## Y2O2Se (space group P-3m1)
HSE results
calculated least direct gap: 3.40 eV
calculated band gap with spin-orbit coupling: 3.04 eV

## SrGeO3 (space group Pm-3m)
HSE results
calculated least direct gap: 2.73 eV
measured: smallest direct gap = 3.5 eV (cubic perovskite)